First-principles data

We ran DFT (PBEsol) on Na5PS (P4/mmm) and found that its heat of formation is -0.61 eV atom⁻¹.

When CdI2-type SiS$_2$ is calculated with HSE06+D3(BJ), the theoretical E$_g$ is 2.22 eV.

We ran DFT (PBEsol) on PbMgSnTe$_3$ (Imm2, #44) and found that its wavenumber of the lowest-lying optical phonon at the Brillouin zone centre (negative if imaginary) is 40.20 cm^-1.

When BaAg2Al (R-3m) (on the lattice of BaCu2Al) is calculated with HSE06 hybrid DFT, the D(E) averaged from about 0.2 eV below to about 0.2 eV above E$_F$ is 0.409 states/eV per atom and the mean Fermi velocity ⟨v$_F$⟩ is 7.486 10⁵ m/s.

When MgTe (F$\bar{4}$3m, #216) (-0.8% biaxial strain in the (001) plane) is calculated with DFT (PBEsol), the wavenumber of the lowest-lying optical phonon at the Brillouin zone centre (negative if imaginary) is 239.2 cm^-1, the relative permittivity ε$_r$ (electronic contribution, averaged over directions) is 5.586, the lattice thermal conductivity (κ$_{xx}$ + κ$_{yy}$ + κ$_{zz}$)/3 at 300 K is 10.52 W/m·K, the κ$_L$ perpendicular to c at 300 K is 10.19 W/m·K, the phonon thermal conductivity along the c-axis at 300 K is 11.19 W/m·K and the directionally averaged lattice thermal conductivity at 300 K without isotope scattering is 10.85 W/m·K.

When ordered In$_{0.2}$Ga$_{0.8}$Sb$_{0.4}$As$_{0.6}$ (R3m, #160) is calculated with TASK, the theoretical E$_g$ is 0.00 eV.

We ran DFT (PBEsol) on Zr$_2$As (P$\bar{6}$2m, #189) and found that its V/N is 19.3 Å^3/atom.

We ran r2SCAN+rVV10 on CdSe (R-3m) and found that its V/N is 29.8 Å^3/atom. As measured, CdSe (P63mc) has a volume of 28.05 Å³/atom (diffraction).